Q: What does DFT (PBEsol) give for the lanthanum nickel oxide LaNiO₃ in C2/c?
A: The minimum interatomic distance is 1.909 angstrom.

Q: What does r2SCAN meta-GGA give for a neutral scandium-site vacancy (next to 2 C and 1 N) in Sc₈C₃N in R-3m (supercell of 24 atoms)?
A: The average outward breathing displacement of the defect's nearest neighbours is 0.160 angstrom and the maximum host-atom displacement is 0.194 angstrom.

Q: What does DFT (PBEsol) give for the (110) facet of Mn₅FeCo₄ intermetallic in P4/mmm (4.0 Å thin film) (remark: doubtful)?
A: The γ_surf is 2.77 J/m².

Q: What does HSE12s give for TiCoNiAl₅ intermetallic in I4mm?
A: The near-Fermi-level density of states (DOS, window half-width ≈ 0.4 eV) is 0.288 states/eV per atom and the energy of mixing ΔE_mix (reference states: TiNi₂Al₅ and TiCo₂Al₅, both in space group I4/mmm) is 25.27 meV per atom.

Q: What does DFT (PBEsol) give for Fe3B4 in Immm?
A: The volume per atom is 7.5 Å³ per atom.

Task: estimate the DFT-LDA result for Cr₃C₂ (trichromium dicarbide) in R-3c.
Answer: volume per atom 9.0 Å³ per atom
When Cr3C2 (Pnma) is measured, the volume is 9.02 Å³/atom (diffraction).

Task: estimate the r2SCAN meta-GGA result for a neutral Cu vacancy (6-fold site) in LaCu5 in F-43m (24-atom cell).
Answer: near-Fermi-level density of states (DOS, window half-width ≈ 0.4 eV) 0.459 states/eV per atom

Task: estimate the r2SCAN+SOC result for the (10-10) facet of Zr₂Si (dizirconium silicide) in P-62m (19.0 Å thin film) (remark: doubtful: it includes the strain energy of another functional's geometry).
Answer: γ_surf 2.03 J/m²

Q: What does r2SCAN meta-GGA give for CuAgHgSiSe₂Te₂ in Aem2?
A: The volumetric mass density is 6.277 g/cm^3, the mean nearest-neighbour (NN) spacing is 2.485 angstrom, the lattice parameter a is 8.774 angstrom, the lattice constant b is 8.653 angstrom, the lattice parameter c is 11.34 angstrom and the average bond length from Cu to its 4 closest atoms is 2.510 angstrom.

Q: What does HSE06 hybrid DFT give for the bismuth gallium aluminum nitride BiGa₂AlN₄ in Ama2?
A: The calculated band gap is 0.91 eV.

Task: estimate the MACE-MPA-0 (machine-learned potential) result for the (10-11) facet of AuAg intermetallic in P-3m1 (9.6 Å thin film).
Answer: γ_surf 0.74 J/m²

Task: estimate the r2SCAN meta-GGA result for a palladium substitutional on scandium in rock salt scandium monosulphide in Fm-3m (on 1 of 16 sublattice sites).
Answer: lattice parameter a 5.238 angstrom, avg. dopant–NN distance (6 neighbors) 2.604 angstrom and change in cell volume per atom 1.185 %

Q: What does HSE06 hybrid DFT give for a lead substitutional on magnesium in MgZnGaAl₂ intermetallic in I4mm (on 1 of 5 sublattice sites)?
A: The near-Fermi-level density of states (DOS, window half-width ≈ 0.4 eV) is 0.214 states/eV per atom.

Task: estimate the DFT (PBEsol) result for the (10-10) facet of Pd₂Ag₇ intermetallic in P-31m (17.0 Å thin film).
Answer: γ_surf 1.38 J/m²

Q: What does DFT (PBEsol) give for the barium strontium gold arsenide BaSrAu₂As₂ in I-4m2 (remark: doubtful: it relaxed to a cell whose proportions differ from the given one's by over 8%)?
A: The volume per atom is 25.7 Å³ per atom.

Task: estimate the HSE06 hybrid DFT result for the (110) surface of Ti2Ag5 in I4/mmm (10.2 Å film).
Answer: calculated band gap 0.00 eV

Q: What does r2SCAN meta-GGA give for the (0001) surface of Cu3Si in P63/mmc (8.1 Å film)?
A: The near-Fermi-level density of states (DOS, window half-width ≈ 0.2 eV) is 0.261 states/eV per atom.

Task: estimate the SevenNet-0 (machine-learned potential) result for Sc₆Au₅Ag intermetallic in Cmmm (remark: without LO-TO splitting).
Answer: highest phonon wavenumber at q = 0 (without LO–TO splitting) 184 1/cm

Task: estimate the r2SCAN meta-GGA result for Au18Cu17Ag in R3m.
Answer: lattice parameter a 8.394 angstrom and lattice parameter c 26.67 angstrom

Task: estimate the HSE06 hybrid DFT result for RhNi₄ intermetallic in I4/m.
Answer: near-Fermi-level density of states (DOS, window half-width ≈ 0.2 eV) 0.372 states/eV per atom, degree of spin polarisation around EF -36.56 % and largest on-site spin moment 0.962 Bohr magnetons

Q: What does DFT (PBEsol) give for Y₆Ni₂Li₃CuAl₆ in P-6?
A: The volume per atom is 19.3 Å³ per atom.

Q: What does r2SCAN meta-GGA give for an antimony substitutional on silicon in zirconium nickel silicide ZrNi₂Si₂ in I4/mmm (on 1 of 10 sublattice sites)?
A: The near-Fermi-level density of states (DOS, window half-width ≈ 0.4 eV) is 0.543 states/eV per atom.

Q: What does DFT (PBEsol) give for Ca substituting for Zr (6-fold site) in Zr3AlC2 MAX phase in P63/mmc (1 in 18)?
A: The near-Fermi-level density of states (DOS, window half-width ≈ 0.4 eV) is 0.348 states/eV per atom.

Q: What does r2SCAN meta-GGA give for a neutral rubidium-site vacancy in rubidium platinum selenide RbPt₂Se₃ in R-3m (supercell of 24 atoms)?
A: The average outward breathing displacement of the defect's nearest neighbours is -0.014 angstrom and the maximum host-atom displacement is 0.081 angstrom.